DFT results

Ti₄MoCN₄ in Imm2, [010] axis strained uniaxially by +2.25% | DFT-PBE | lattice parameter along the a axis: 3.003 Å | b-axis length: 4.366 Å | c: 15.15 Å | crystallographic density D_x: 5.944 g/cm³ | average nearest-neighbor distance: 2.121 Å | minimum first-shell distance around Mo: 2.158 Å
InGa₂As₃ in Imm2 | DFT-PBE | volume per atom: 25.6 Å³ per atom
ordered WS₁.₅Se₀.₅ in P-3m1, (0001) in-plane biaxial strain of +1.2% | PBE+D3(BJ) | volume per atom: 18.4 Å³ per atom
ordered HgS₀.₅Te₀.₅ in P-4m2, fixed Cd₂STe cell | PET-OMat-S (machine-learned potential) | elastic stiffness coefficient c44: 10.23 GPa | Poisson's ratio (Voigt–Reuss–Hill average): 0.396 | polycrystalline longitudinal sound velocity: 2.793 km s⁻¹ | polycrystalline transverse sound velocity: 1.158 km s⁻¹ | Debye temperature (elastic): 124.2 K
ordered HgS₀.₅Se₀.₅ in Cm | SevenNet-0 (machine-learned potential) | lowest q = 0 optical phonon frequency ν_opt (minus sign if imaginary): 17.13 cm⁻¹
B2 CaHg | PBE+D3 | volume per atom: 26.4 Å³ per atom
Ga3AlP3As in Cm, +1% biaxial strain in the (001) plane | GFN1-xTB (tight binding) | total energy per atom referenced to zero strain: 1.595 meV atom⁻¹ | average of the two in-plane principal stresses (tension taken as positive): 1.139 GPa
ordered Hf₀.₅Zr₀.₂₅Ti₀.₂₅N in P2/m, (001) in-plane biaxial strain of -0.5% | DFT-PBE | density of states within about 0.2 eV of the Fermi energy: 0.371 states/eV per atom
AgAlTe2 in P3m1 | WC | density of states within about 0.2 eV of the Fermi energy: 0.182 states/eV per atom | Fermi-surface average of v_F: 2.889 10⁵ m/s
double perovskite Ba2MgWO6 in Fm-3m, -1.6% biaxial strain in the (001) plane | CHGNet 0.3.0 (machine-learned potential) | total energy per atom referenced to zero strain: 3.447 meV atom⁻¹ | average of the two in-plane principal stresses (tension taken as positive): -2.719 GPa
perovskite RbMnF3 in Pm-3m | DFT-PBEsol (remark: doubtful) | directionally averaged hole effective mass (harmonic mean): 2.915 mₑ
YAl₅N₆ in P-3m1, external pressure of 8 GPa | rev-vdW-DF2 | computed band gap: 0.15 eV
shandite-type Co₃Sn₂S₂, (10-10) in-plane biaxial strain of +4.5% | DFT-PBE | magnetic moment per atom: 0.14 μB per atom [observed: unstrained Co3Sn2S2 (R-3m): saturation moment per atom = 0.1412 μB (single crystal, 50 K, saturation magnetisation from M-H loop)]
tin disulfide (SnS₂), two-dimensional (2D) nanosheet, biaxially strained in plane by +1.5% | HSE06@PBE | electron affinity: 5.11 eV
Al4Se3S in P3m1 | GW (G0W0@PBE) | computed lowest direct band-gap energy E_dir: 3.370 eV
AlBNP in P3m1 | DFT-PBEsol (remark: without LO-TO splitting) | highest optical phonon frequency at Γ: 853 cm⁻¹
Na₂AuNbO₄ in P-6m2 | DFT-PBEsol (remark: doubtful: the k-mesh, or the interpolation on it, may be too coarse) | density of states within about 0.2 eV of the Fermi energy: 0.158 states/eV per atom
ordered Nb₀.₅Ta₀.₅N in Imm2 | PET-MAD-S 1.6 (machine-learned potential) | ΔE relative to the P-6m2 ordered structure (25% unlike pairs): -3.179 meV atom⁻¹
Ni₉Al₃C in P4/mmm, external pressure of 3 GPa | DFT-PBEsol | density of states within about 0.4 eV of the Fermi energy: 0.615 states/eV per atom
TiMoN2 in R-3m | DFT-PBEsol | density of states within about 0.2 eV of the Fermi energy: 0.534 states/eV per atom | Fermi-surface average of v_F: 5.540 10⁵ m/s
FeNiHf2O6 in R3, +4.5% biaxial strain in the (0001) plane | SevenNet-0 (machine-learned potential) | volume per atom: 12.3 Å³ per atom
Cd3Se2Te in P63mc | HSE06@PBE | computed band gap: 0.82 eV
AgCu₂Sn in R-3m, external pressure of 4.5 GPa | DFT-r2SCAN | volume per atom: 15.2 Å³ per atom
V₆GaSi in Pm-3, (001) in-plane biaxial strain of -1.5% | MACE-MPA-0 (machine-learned potential) | volume per atom: 12.9 Å³ per atom
HfSi3C2Ge2 in P3m1 | rVV10 | formation energy per atom: 0.18 eV atom⁻¹
Na₂OsO₄ in P-62m, (0001) in-plane biaxial strain of -2.4% | DFT-PBE | lattice parameter along the a axis: 9.463 Å | c: 3.224 Å | crystallographic density D_x: 5.981 g/cm³ | average nearest-neighbor distance: 2.032 Å | minimum first-shell distance around Na: 2.257 Å | distance from sodium to the furthest atom in its first coordination sphere: 2.762 Å [observed: unstrained Na2OsO4 (hexagonal, P-62m): a = 9.613, c = 3.157 Å (powder, 300 K, synchrotron XRD)]
tin dioxide (SnO₂) in P6₂22 | SCAN | computed lowest direct band-gap energy E_dir: 2.562 eV [observed: SnO2 (rutile, P42/mnm): band gap = 3.7 eV]
wurtzite indium arsenide in P6₃mc | DFT-PBEsol | formation energy per atom: -0.20 eV atom⁻¹ [observed: InAs (F-43m): formation enthalpy = -58.6 kJ/mol, or -0.304 eV/atom (298 K)]
AuTlI4 in P21/c, +1% biaxial strain in the (001) plane | rev-vdW-DF2 | lattice parameter along the a axis: 8.334 Å | b-axis length: 4.906 Å | c: 13.80 Å | crystallographic density D_x: 6.317 g/cm³ | average nearest-neighbor distance: 2.805 Å | minimum first-shell distance around I: 2.661 Å
ordered Sn₀.₅Si₀.₅O₂ in F-43m | DFT-PBEsol | static ε_r: 4.4
CaSrZr2O6 in Cmmm | DFT-PBEsol | lowest q = 0 optical phonon frequency ν_opt (minus sign if imaginary): -117.7 cm⁻¹
Zr2TaN3 in P-3m1 | MS2 (remark: doubtful: it includes the strain energy of another functional's geometry) | formation energy per atom: -1.56 eV atom⁻¹